First-principles data

Task: estimate the DD-RSH-CAM result for rhombohedral yttrium oxychloride.
Answer: calculated largest Eg near the Fermi energy 7.649 eV and calculated gap between the highest occupied and lowest unoccupied levels 7.649 eV

Task: estimate the HSE06 result for CdSiN2 (space group Pna21).
Answer: calculated largest Eg near the Fermi energy 2.809 eV and calculated gap between the highest occupied and lowest unoccupied levels 2.809 eV

Q: What does r²SCAN give for the Sr_K defect in potassium cyanamide (K2CN2) (space group C2/m) (1 in every 14 substituted)?
A: The calculated largest Eg near the Fermi energy is 3.499 eV and the calculated gap between the highest occupied and lowest unoccupied levels is 0.000 eV.

Task: estimate the HSE06 result for BaCaMnTe3 (space group Cmcm) (remark: not the ground state).
Answer: calculated largest Eg near the Fermi energy 1.645 eV, calculated gap between the highest occupied and lowest unoccupied levels 1.645 eV and highest spin magnetic moment among all atomic sites 4.579 μB

When In0.8Ga0.2As (alloy, zinc blende, F-43m) is measured, the band gap is 0.56 eV (film, 77 K, photoluminescence).
Task: estimate the r²SCAN0 result for ordered In0.8Ga0.2As (space group Cm).
Answer: calculated largest Eg near the Fermi energy 1.484 eV and calculated gap between the highest occupied and lowest unoccupied levels 1.484 eV

Experimentally, undoped MgSe (zincblende, F-43m) has a band gap of 4.0 eV.
Q: What does MS-B86bl give for Ca substituting for Mg in zinc-blende MgSe (space group F-43m) (1 in 27)?
A: The calculated largest Eg near the Fermi energy is 3.346 eV and the calculated gap between the highest occupied and lowest unoccupied levels is 3.346 eV.

Q: What does TASK give for the neutral As_In defect in ordered In0.25Al0.75As0.75Sb0.25 (space group P3m1) (32-atom supercell)?
A: The calculated largest Eg near the Fermi energy is 0.789 eV and the calculated gap between the highest occupied and lowest unoccupied levels is 0.789 eV.

Task: estimate the LDA result for Ir substituting for Zn in ZnWO4 (space group P2/c) (1 in 4).
Answer: calculated largest Eg near the Fermi energy 1.145 eV and calculated gap between the highest occupied and lowest unoccupied levels 0.000 eV

Q: What does TASK give for a neutral P-on-Ga antisite (next to 4 As) in Ga2Al5PAs6 (space group Cm) (28-atom cell)?
A: The calculated largest Eg near the Fermi energy is 1.005 eV and the calculated gap between the highest occupied and lowest unoccupied levels is 0.424 eV.

Q: What does HSE06 give for the neutral Sc_Al defect in AlInSc4N6 (space group Pmm2) (48-atom supercell)?
A: The calculated largest Eg near the Fermi energy is 1.649 eV and the calculated gap between the highest occupied and lowest unoccupied levels is 1.649 eV.

Q: What does HSE06 give for CdCoC2O6 (space group R-3) (remark: doubtful)?
A: The calculated largest Eg near the Fermi energy is 4.342 eV.

Q: What does r²SCAN give for a two-dimensional structure of BiSrSe2F (remark: doubtful: the cell's symmetry or starting geometry may have kept it from a lower structure)?
A: The calculated largest Eg near the Fermi energy is 1.034 eV and the calculated gap between the highest occupied and lowest unoccupied levels is 1.034 eV.